Simulation summary

ordered Hg$_{0.125}$Zn$_{0.875}$S [Cm, No. 8], neutral $\mathrm{Va_{S}}$ (site 3 of 8), 32 atoms per supercell by r2SCANh → computed largest gap near E$_F$ 2.421 eV, computed HOMO-LUMO gap 2.421 eV
NiAs-type MgTe [P63/mmc] by DFT-HSE06 → computed largest gap near E$_F$ 1.505 eV, computed HOMO-LUMO gap 1.505 eV [experiment: MgTe (phase not stated): band gap 3.49 eV]
ZnTiN$_2$ (zinc titanium nitride) [I-42d, No. 122], neutral $\mathrm{Va_{Ti}}$, 40 atoms per supercell by r2SCAN+rVV10 → computed largest gap near E$_F$ 0.918 eV, computed HOMO-LUMO gap 0.447 eV
GaAlBP$_3$ [P3m1, No. 156], neutral $\mathrm{Al_{B}}$, 54 atoms per supercell by DFT-HSE06 → computed largest gap near E$_F$ 1.625 eV, computed HOMO-LUMO gap 1.625 eV
wolframite-type scandium tantalate, $\mathrm{Ag_{Sc}}$, Ag doping level: 25% by DFT-r2SCAN → computed largest gap near E$_F$ 2.926 eV, computed HOMO-LUMO gap 0.525 eV
ordered Mg$_{0.4}$Zn$_{0.6}$S [Imm2, No. 44] by r2SCAN0 → computed largest gap near E$_F$ 4.701 eV, computed HOMO-LUMO gap 4.701 eV
Sr3NiPtO6 [R-3c], neutral Pt interstitial, 44-atom cell by DFT-r2SCAN → computed largest gap near E$_F$ 1.121 eV, computed HOMO-LUMO gap 1.121 eV
Cu$_2$GeS$_3$ (copper germanium sulfide) [Cmc2$_1$, No. 36], $\mathrm{Si_{Ge}}$, site fraction 1/6 by DFT-HSE06 → computed largest gap near E$_F$ 1.776 eV, computed HOMO-LUMO gap 1.776 eV [experiment: undoped Cu2GeS3 (Cc): band gap 1.59 eV (exciton photoluminescence)]
In$_7$P$_4$As$_3$ [Cm, No. 8], neutral $\mathrm{As_{In}}$ (site 4 of 7), 42 atoms per supercell by AK13 → computed largest gap near E$_F$ 0.714 eV, computed HOMO-LUMO gap 0.714 eV
Ag$_2$Cr$_2$SiS$_6$ [C2/m, No. 12], $\mathrm{I_{S}}$ (3-fold site), site fraction 1/18 by DFT-r2SCAN (remark: not the ground state) → computed largest gap near E$_F$ 0.939 eV, computed HOMO-LUMO gap 0.000 eV
KAgCl$_3$ [C2/c, No. 15], neutral $\mathrm{Va_{Ag}}$, 30 atoms per supercell by DFT-HSE06 → computed largest gap near E$_F$ 3.550 eV, computed HOMO-LUMO gap 0.000 eV
Pb$_7$STe$_6$ [P-1, No. 2] by DFT-HSE06 → computed largest gap near E$_F$ 1.075 eV, computed HOMO-LUMO gap 1.075 eV
In2SbBi [P-4m2], Al substituting for In, 1 in 16 by DFT-HSE06 → computed largest gap near E$_F$ 0.298 eV, computed HOMO-LUMO gap 0.298 eV
ZrSn$_3$S$_8$ [P-3m1, No. 164], $\mathrm{P_{S}}$ (site 4 of 4), site fraction 1/24 by TASK (remark: doubtful) → computed largest gap near E$_F$ 0.650 eV
ordered Cd$_{0.75}$Zn$_{0.25}$Se [Pm, No. 6] by evGW@r2SCAN → computed largest gap near E$_F$ 1.587 eV, computed HOMO-LUMO gap 1.587 eV
SrHgO$_2$ [R-3m, No. 166], $\mathrm{Bi_{Hg}}$, site fraction 1/7 by DFT-r2SCAN → computed largest gap near E$_F$ 1.288 eV, computed HOMO-LUMO gap 0.753 eV
InBiS, free-standing 2D crystal by DFT-PBEsol → computed largest gap near E$_F$ 1.100 eV, computed HOMO-LUMO gap 1.100 eV
Cd$_2$HgZnS$_4$ [Pm, No. 6], $\mathrm{P_{S}}$ (next to 3 Cd and 1 Zn), P doping level: 25% by DFT-HSE06 → computed largest gap near E$_F$ 0.507 eV, computed HOMO-LUMO gap 0.000 eV
MgYCuP$_2$ [P3m1, No. 156], $\mathrm{In_{Mg}}$, site fraction 1/9 by DFT-HSE06 → computed largest gap near E$_F$ 0.564 eV, computed HOMO-LUMO gap 0.000 eV
Ga$_7$P$_4$As$_2$Sb [R3m, No. 160], $\mathrm{Si_{Ga}}$ (site 3 of 7), site fraction 1/21 by DFT-HSE06 → computed largest gap near E$_F$ 0.446 eV, computed HOMO-LUMO gap 0.000 eV
Cd6S5Se [P31m] by DD-RSH-CAM → computed largest gap near E$_F$ 2.462 eV, computed HOMO-LUMO gap 2.462 eV
yttrium orthoaluminate perovskite, $\mathrm{Sn_{Al}}$, site fraction 1/8 by DFT-HSE06 → computed largest gap near E$_F$ 4.582 eV, computed HOMO-LUMO gap 1.192 eV, net spin magnetization integrated over the cell 1 μB, maximum atom-resolved spin moment 0.401 μB
YNbNi2Sn2 [R3m], Ba substituting for Y, 1 in 4 by DFT-PBEsol → computed largest gap near E$_F$ 0.233 eV, computed HOMO-LUMO gap 0.000 eV
AgAuS [P21/m], neutral S vacancy, 36-atom cell by MS1 → computed largest gap near E$_F$ 0.868 eV, computed HOMO-LUMO gap 0.868 eV